Simulation summary

Rb2NaBiF6 (space group Fm-3m) by HSE06 (remark: without LO-TO splitting) -> ω_max(Γ) 474 cm-1
O9 Pr1 Ta3 (space group No. 65) by r2SCAN (remark: without LO-TO splitting) -> ω_max(Γ) 984 cm-1
double perovskite Sr2ScTaO6 (space group No. 14) by PBEsol (remark: without LO-TO splitting) -> ω_max(Γ) 816 cm-1
calcite-type AlBO3 (space group No. 167) by r2SCAN (remark: without LO-TO splitting) -> ω_max(Γ) 1266 cm-1
half-Heusler ScNiSb (space group No. 216) by r2SCAN (remark: without LO-TO splitting) -> ω_max(Γ) 244 cm-1
As4 N3 O6 Tl1 (space group No. 191) by r2SCAN+rVV10 (remark: without LO-TO splitting) -> ω_max(Γ) 2104 cm-1
Cs3 S2 Te2 V1 (space group No. 42) by r2SCAN+rVV10 (remark: without LO-TO splitting) -> ω_max(Γ) 499 cm-1
Ca1 F6 Tl4 (space group No. 148) by r2SCAN (remark: without LO-TO splitting) -> ω_max(Γ) 392 cm-1
As2 Ca1 Zn2 (space group No. 164) by r2SCAN (remark: without LO-TO splitting) -> ω_max(Γ) 217 cm-1
Bi1 Li1 Se2 (space group No. 43) by r2SCAN+rVV10 (remark: without LO-TO splitting) -> ω_max(Γ) 190 cm-1
B1 Cs1 F4 (space group No. 125) by r2SCAN (remark: without LO-TO splitting) -> ω_max(Γ) 1082 cm-1
Na2 O7 W2 (space group No. 64) by r2SCAN (remark: without LO-TO splitting) -> ω_max(Γ) 985 cm-1
La1 Rh1 Se1 (space group No. 216) by r2SCAN+rVV10 (remark: without LO-TO splitting) -> ω_max(Γ) 161 cm-1
Al1 F4 Li1 (space group No. 12) by r2SCAN (remark: without LO-TO splitting) -> ω_max(Γ) 784 cm-1
Al2 O4 (space group No. 12) by HSE06 (remark: without LO-TO splitting) -> ω_max(Γ) 1099 cm-1
Cl4 Cs2 S1 Zr1 (space group No. 123) by r2SCAN (remark: without LO-TO splitting) -> ω_max(Γ) 281 cm-1
Ca1 N4 Pa2 (space group No. 63) by r2SCAN (remark: without LO-TO splitting) -> ω_max(Γ) 700 cm-1
Hf1 Li2 Mg2 Se5 (space group No. 12) by r2SCAN (remark: without LO-TO splitting) -> ω_max(Γ) 261 cm-1
F6 Lu1 Rb3 (space group No. 14) by r2SCAN (remark: without LO-TO splitting) -> ω_max(Γ) 476 cm-1
As1 F6 K1 (space group No. 148) by r2SCAN+rVV10 (remark: without LO-TO splitting) -> ω_max(Γ) 691 cm-1; vs expt.: highest zone-centre phonon 703 cm⁻¹ (powder, infrared absorption)
pyrite-type OsS2 by r2SCAN (remark: without LO-TO splitting) -> ω_max(Γ) 460 cm-1
Li2 N2 Ti1 (space group No. 164) by r2SCAN (remark: without LO-TO splitting) -> ω_max(Γ) 699 cm-1
K1 O10 P3 Th1 (space group No. 19) by r2SCAN (remark: without LO-TO splitting) -> ω_max(Γ) 1262 cm-1
Hg1 Rb2 Te2 (space group No. 12) by r2SCAN+rVV10 (remark: without LO-TO splitting) -> ω_max(Γ) 207 cm-1